monoclinic TaW2Mo8 (space group C2/m), (110) face, 12.4 Å film / EV93 / N(E) within ~0.2 eV of E_F 0.733 states/eV per atom
monoclinic In7GaP6As2 (space group Pm), neutral missing As atom (VAs) (next to 2 Ga and 2 In), 32-atom cell, from the pure elements / HSE06 (remark: doubtful: it includes the strain energy of another functional's geometry) / E_f 3.06 eV
tetragonal Ti3Co5Al2 (space group P4/mmm) / r²SCAN / net magnetic moment μ 0.32 μ_B/atom
orthorhombic Ba3Ga2Ge2 (space group Immm) / PET-OMat-S (machine-learned potential) / incompressibility 31 GPa
Pd3NiSe6 (space group R3), neutral Pd vacancy (site 1 of 3), 30-atom cell, from the pure elements / HSE06 (remark: doubtful: it includes the strain energy of another functional's geometry) / E_f 1.66 eV
orthorhombic Ta5MoIr6 (space group Amm2), far pair / HSE06 / N(E) within ~0.4 eV of E_F 0.571 states/eV per atom
4H-Ag (space group P63/mmc), Zr substituting for Ag (site 1 of 2), 1 in 36 / PBEsol / N(E) within ~0.4 eV of E_F 0.333 states/eV per atom
tetragonal Ta3W4Cr (space group P4/mmm), vanadium substitutional on W (14-fold site), 1 in 16 / SCAN+rVV10 / N(E) within ~0.4 eV of E_F 0.598 states/eV per atom
orthorhombic TaPd2 (space group Immm), (100) face, 5.7 Å film / HSE06 / electron work function 4.22 eV
tetragonal Ti2Bi (space group I4/mmm), (100) face, 6.1 Å film / BEEF-vdW / electron work function 4.15 eV
η-AuSn4 (space group Ccce) / PBEsol / volume per atom 24.9 Å^3/atom [experiment: AuSn4 (Aea2): volume 24.84 Å³/atom (diffraction)]
hexagonal YbZnSn (space group P6_3mc), (10-10) face, 8.0 Å film / r2SCAN+SOC (remark: doubtful) / N(E) within ~0.2 eV of E_F 3.556 states/eV per atom